* ordered MoSe₀.₅Te₁.₅ (P3m1, no. 156), +1% [112̄0] uniaxial strain: HSE06@PBE theoretical Eg (direct) 1.402 eV
* Zn₃Mg₄O₇ (R3m, no. 160), biaxial ε∥ = +1%, (0001) plane: WC theoretical Eg (direct) 2.291 eV
* C3Si (P3m1): PBE0 theoretical Eg (direct) 5.541 eV
* ordered Na₀.₅Li₀.₅NbO₃ (R3, no. 146): DFT (PBEsol) theoretical Eg (direct) 4.045 eV
* ordered GaSbS₁.₅Te₁.₅, 2D sheet: HSEsol theoretical Eg (direct) 1.140 eV
* ordered MoSe₁.₅Te₀.₅ (P3m1, no. 156), -1% [112̄0] uniaxial strain: DFT-LDA theoretical Eg (direct) 1.218 eV [lab value: MoSe1.5Te0.5 (alloy, P63/mmc): optical gap 1.42 eV (1 layer, photoluminescence peak)]
* GaAlO3 (R-3): DFT (PBE) theoretical Eg (direct) 3.917 eV [lab value: GaAlO3 (alloy, R-3c): band gap 6.45 eV (film, XPS energy-loss onset)]
* ZrHf₂S₃Se₃ (P3m1, no. 156), biaxial ε∥ = +1.5%, (0001) plane: rev-vdW-DF2 theoretical Eg (direct) 0.994 eV
* ZnCdSn2O6 (R3), +3.6% uniaxial strain along [0001]: LAK theoretical Eg (direct) 1.945 eV
* MgZnO2 (P-4m2), -2.4% biaxial strain in the (110) plane: HSE06@PBE theoretical Eg (direct) 3.587 eV [lab value: MgZnO2 (alloy, P63mc): band gap 4.5 eV (film)]
* bismuth sesquioxide (P3̄m1, no. 164), at p = 3 GPa: PBE+D4 theoretical Eg (direct) 1.489 eV [lab value: Bi2O3 (β, tetragonal, P-421c) at ambient pressure: band gap 2.58 eV]
* ordered W₀.₂₅Mo₀.₇₅Se₂ (Pmm2, no. 25), using the WMo₃S₈ cell parameters: r2SCAN+rVV10 theoretical Eg (direct) 0.984 eV